{"formula": "BaScLiSSe₂", "sg": "Cmcm, no. 63", "case": "under biaxial strain of -1% in the (100) plane", "xc": "r2SCAN meta-GGA", "atomic volume [Å³ per atom]": 23}
{"formula": "Sr2ZnO2ClBr", "sg": "I4mm", "xc": "GAM", "atomic volume [Å³ per atom]": 21}
{"formula": "Li₂Te", "sg": "P6₃/mmc, no. 194", "xc": "DFT-LDA", "atomic volume [Å³ per atom]": 22, "experiment": "Li2Te (Fm-3m): volume = 22.93 Å³/atom (diffraction)"}
{"formula": "SnGe3C2", "sg": "P3m1", "case": "at 7.5 GPa", "xc": "DFT (PBEsol)", "atomic volume [Å³ per atom]": 16}
{"formula": "LuFCl₂", "sg": "C2/c, no. 15", "case": "at 4 gigapascals", "xc": "MS0", "atomic volume [Å³ per atom]": 18}
{"formula": "NaHClBr", "sg": "Cm, no. 8", "case": "under biaxial strain of -0.75% in the (100) plane", "xc": "r2SCAN meta-GGA", "atomic volume [Å³ per atom]": 26}
{"formula": "Ti6SeO5", "sg": "P-62m", "case": "+2% biaxial strain in the (10-10) plane", "xc": "GFN1-xTB (tight binding)", "atomic volume [Å³ per atom]": 12}
{"formula": "NbVF₆", "sg": "I4/mmm, no. 139", "case": "+1% axial strain in the [110] direction", "xc": "CHGNet 0.3.0 (machine-learned potential)", "remark": "doubtful", "atomic volume [Å³ per atom]": 17}